Q: What does r2SCAN give for Ta2Te2O11 (space group P21/c)?
A: The average volume per atom is 11.8 Å³/atom.

Task: estimate the r2SCAN result for Be1 Ga4 Ir6 Si1 (space group #99).
Answer: average volume per atom 13.3 Å³/atom

Q: What does r2SCAN+U give for Ca1 Fe1 Ge1 O24 P6 Sb2 (space group #146)?
A: The average volume per atom is 12.5 Å³/atom.

Q: What does HSE06+D3 give for O6 Se1 W1 (space group #14)?
A: The average volume per atom is 14.0 Å³/atom.

Task: estimate the r2SCAN+rVV10 result for SiAs4Te7 (space group P-3m1).
Answer: average volume per atom 27.5 Å³/atom

As measured, Li1 O2 Y1 (P21/c) has a volume of 12.87 Å³/atom (diffraction).
Task: estimate the HSE06 result for Li1 O2 Y1 (space group #194).
Answer: average volume per atom 14.9 Å³/atom

Q: What does r2SCAN give for Co15 Sc17 (space group #225)?
A: The average volume per atom is 15.9 Å³/atom.

Q: What does r2SCAN+rVV10 give for Hg3BeSe4 (space group I-42m)?
A: The average volume per atom is 25.3 Å³/atom.

Task: estimate the r2SCAN+rVV10 result for Cs2 O2 Zn1 (space group #72).
Answer: average volume per atom 21.8 Å³/atom

Task: estimate the r2SCAN result for Zr7W2Ge2C8 (space group P63/mmc).
Answer: average volume per atom 13.5 Å³/atom

Task: estimate the r2SCAN result for B16 Ni1 Ru7 (space group #44).
Answer: average volume per atom 8.8 Å³/atom

Task: estimate the r2SCAN+rVV10 result for PbLa3Sb4Se4S8 (space group P1).
Answer: average volume per atom 25.6 Å³/atom